First-principles data

Within r2SCAN, CdGeP2 [I-42d] (on the lattice of CdGeAs2) is found to have a theoretical band gap of 0.48 eV. Experiment gives unstrained CdGeP2 (chalcopyrite, I-42d) a band gap of 1.8 eV (298 K).

Within PBE, TlAgI2 [P4/mmm] is found to have a formation energy per atom of -0.33 eV atom⁻¹.

Within PBE+D3(BJ), 3R-NbSe2 [R3m] (-1.5% biaxial strain in the (0001) plane) is found to have a length of lattice vector a of 3.365 Å, a c lattice constant of 18.67 Å, a ρ_calc of 6.825 g/cm^3, a mean nearest-neighbor separation of 2.580 Å, a shortest Nb–neighbor distance in the first coordination shell of 2.578 Å and a maximum distance from Nb to its first-shell neighbors of 2.585 Å. Experimentally, unstrained NbSe2 (3R, R3m) has a = 3.45 Å. Experimentally, unstrained NbSe2 (P63/mmc) has a density of 6.3 g/cm³.

MoTaS4 [P-6m2] ((0001)-plane biaxial strain: -0.5%) was studied in PBE+D3(BJ), where its length of lattice vector a equals 3.212 Å, its c lattice constant equals 12.02 Å, its ρ_calc equals 6.263 g/cm^3, its mean nearest-neighbor separation equals 2.430 Å, its shortest Mo–neighbor distance in the first coordination shell equals 2.412 Å and its maximum distance from Mo to its first-shell neighbors equals 2.412 Å.

Ga4TeSe3 [P3m1] was studied in HSE06, where its theoretical band gap equals 1.42 eV.

A nanosheet of WSeTe was studied in LDA, where its CBM depth below vacuum equals 3.93 eV.

beta-manganese dioxide ((001)-plane biaxial strain: +2.4%) was studied in HSE06, where its magnetic moment equals 0.00 Bohr magnetons per atom.

Within PBE+D3(BJ), ReMo2WS8 [P3m1] (biaxially strained by +2% in the (0001) plane, cell otherwise fixed) (remark: doubtful: the average over energy may be far from the value at the Fermi level itself, and can even change the other way) is found to have a density of electronic states g(E) within roughly 0.4 eV on either side of the Fermi level of 0.260 states/eV per atom.

Within PBE+D3, zinc-blende GaSb [F-43m] is found to have a volume of 29.8 Å³ per atom.

Within GFN1-xTB (tight binding), 2H-silicon (uniaxially strained by +0.8% along [0001]) is found to have a hole effective mass m_h* harmonically averaged over directions of 0.381 mₑ, a total energy per atom referenced to zero strain of 0.668 meV per atom and a uniaxial stress σ (positive in tension) of 1.210 GPa. In the lab, unstrained Si (Fd-3m) shows a hole mass of 0.537 m_e.

Within TPSS, Ta2Nb3C5 [C2/m] (on the lattice of Ta2Nb3N5) is found to have a density of electronic states g(E) within roughly 0.2 eV on either side of the Fermi level of 0.321 states/eV per atom.

Within PBEsol, AlInCu2O4 [P-3m1] is found to have a volume of 11.7 Å³ per atom.

HfSi2O6 [C2] was studied in PET-OMat-S (machine-learned potential), where its volume equals 16.2 Å³ per atom.

VSiCSn [R3m] was studied in vdW-DF-C09 (remark: doubtful: it includes the strain energy of another functional's geometry), where its formation energy per atom equals 0.50 eV atom⁻¹.

PbGaHf6 [Pm-3] (lattice parameters set to Ta6GaPb values) was studied in PBE, where its mean nearest-neighbor separation equals 2.692 Å and its mean Hf-site bond distance (CN = 14) equals 3.075 Å.

Within PBE, Ni3Ru3WTi [Pmm2] is found to have a density of electronic states g(E) within roughly 0.2 eV on either side of the Fermi level of 0.964 states/eV per atom.

Within LDA, hexagonal boron nitride is found to have a c33 of 29.63 GPa and a c44 of 4.33 GPa. When BN (P63/mmc) is measured, the C33 is 27 GPa (hexagonal layered, inelastic x-ray scattering) and the C44 is 7.7 GPa (hexagonal layered, inelastic x-ray scattering).

Within PBE, ZnNaAs [P4/nmm] is found to have a volume of 20.9 Å³ per atom.

Within PBE, InSc3YN5 [Cm] (uniaxially strained by +2.4% along [010]) is found to have an effective mass of electrons of 0.40 mₑ.

SnTa3Te6 [P6_3/mcm] was studied in MACE-MPA-0 (machine-learned potential), where its c44 equals 16.70 GPa, its Poisson's ratio ν_H in the Hill approximation equals 0.239, its longitudinal acoustic velocity (polycrystalline average) equals 2.808 km s⁻¹, its isotropic aggregate V_S equals 1.645 km s⁻¹ and its Debye temperature derived from elastic moduli equals 175.4 K.

Li6CSe [P-6m2] was studied in r2SCAN, where its density of electronic states g(E) within roughly 0.2 eV on either side of the Fermi level equals 0.083 states/eV per atom.

Within PBEsol, Sn3Sb2Te6 [C2/m] is found to have a length of lattice vector a of 13.72 Å, a length of lattice vector b of 6.172 Å, a c lattice constant of 8.628 Å, a ρ_calc of 6.513 g/cm^3, a mean nearest-neighbor separation of 3.042 Å and a lattice angle β of the conventional cell of 107.6 degrees.

Within MACE-MPA-0+D3(BJ) (machine-learned potential), TiSiO4 (titanium orthosilicate) [F-43m] (external pressure of 2 GPa) is found to have a volume of 20.3 Å³ per atom.

Within PBEsol, a sheet of WMoSe2Te2 is found to have a formation energy per atom of -0.34 eV atom⁻¹.